DFT results

Calculations on SrTa2O6 (strontium metatantalate) (space group C2/m, No. 12) (+0.5% equibiaxial strain in (100)) with HSE06 hybrid DFT yield a calculated band gap of 5.73 eV. When unstrained SrTa2O6 (Pnma) is measured, the band gap is 4.4 eV (powder, diffuse-reflection absorption spectroscopy).
Calculations on Ag3NbO4 (space group I-42m) with MS1 yield a calculated band gap of 0.61 eV.
Calculations on YTiTa2O8 (space group I-4, No. 82) with HSE06 hybrid DFT yield a calculated band gap of 2.99 eV.
With WC, we obtain for Sr2SiCN4 (space group C2/m, No. 12) a calculated band gap of 1.46 eV.